Calculated properties

With PET-MAD-S 1.6 (machine-learned potential), we obtain for CsRbFCl (space group P4/mmm) a bulk modulus of 18 GPa.
With DFT-PBE, we obtain for Ag₃In₃SnSb (space group Pm) (+2.4% biaxial strain in the (010) plane, other dimensions held) a calculated band gap of 0.00 eV.
With PET-OMAD-S (machine-learned potential), we obtain for In₂Al₃P₂As₃ (space group Cm) (+0.8% uniaxial strain along [001]) a volume of 23.9 Å³/atom.
With rev-vdW-DF2, we obtain for Ge₂SbAlS₅ (space group P3m1) (at 1 GPa) a lattice constant a of 3.720 Å, a lattice constant c of 15.09 Å, a density of 4.172 g/cm³, a mean distance to the nearest neighbour of 2.575 Å and a mean distance from the S site to its first shell of neighbours of 2.656 Å.
Calculations on TaSiC₂ (space group P6₃mc) with rSCAN yield a density of states within about 0.2 eV of the Fermi level of 0.327 states/eV per atom.
Calculations on Mg3ZnO4 (space group Pm-3m) (+0.75% shear strain between [001] and [110]) with DFT-PBE yield a mean electron effective mass of 0.26 m_e.
With BLYP, we obtain for silicon carbide (space group Pmma) (remark: without LO-TO splitting) a highest zone-center phonon frequency of 964 cm-1. Experimentally, SiC (3C (zinc blende), F-43m) has a highest zone-centre phonon of 797.5 cm⁻¹ (292 K, FTIR reflectance).
Calculations on VGeSi (space group P4mm) with DFT-r2SCAN yield a density of states within about 0.4 eV of the Fermi level of 0.420 states/eV per atom.
Calculations on Cd₂LaTaN₄ (space group I4̄m2) (at 6 GPa) with WC yield a volume of 13.6 Å³/atom.
Calculations on a 2D sheet of Mo₂SSe₃ (+2% uniaxial strain along a shortest lattice vector) with SevenNet-0 (machine-learned potential) yield an energy relative to the unstrained cell of 2.578 meV/atom and a uniaxial stress, positive in tension of 1.320 N/m.
With SevenNet-0 (machine-learned potential), we obtain for Pb₄S₃Se (space group I4/mmm) a highest zone-centre vibration of the computed cell of 196.0 cm⁻¹ and an energy relative to the P4/mmm order of 0.593 meV/atom.
Calculations on CoNiCu₂ (space group P3m1) (-1% biaxial strain in the (0001) plane) with DFT-PBE yield a net magnetic moment of 0.53 μB/atom.
Calculations on HfRuSi (space group F4̄3m) with DFT-PBEsol yield a density of states within about 0.2 eV of the Fermi level of 1.266 states/eV per atom, a mean Fermi velocity of 3.055 10⁵ m/s, a shear modulus (Hill average) of 36.44 GPa, a Young's modulus (Hill average) of 101.9 GPa, an elastic constant C11 of 222.8 GPa and an elastic constant C12 of 139.4 GPa.
With DFT-PBE, we obtain for AlIn3N4 (space group Pm-3m) a volume of 12.1 Å³/atom.
With DFT-PBE, we obtain for W₂MoSi₆ (space group C222) (+0.5% biaxial strain in the (001) plane) a lattice constant a of 4.640 Å, a lattice constant b of 8.045 Å, a lattice constant c of 6.615 Å, a density of 8.503 g/cm³, a mean distance to the nearest neighbour of 2.571 Å and a shortest distance from Si to its first shell of neighbours of 2.564 Å.
Calculations on yttrium tantalate (space group Cmmm) with DFT-PBEsol yield a lattice constant a of 6.906 Å, a lattice constant b of 7.109 Å, a lattice constant c of 3.211 Å, a density of 7.033 g/cm³ and a mean distance to the nearest neighbour of 2.022 Å. In experiments on YTaO4 (phase not stated), the density is 7.5 g/cm³ (Nb-activated phosphor).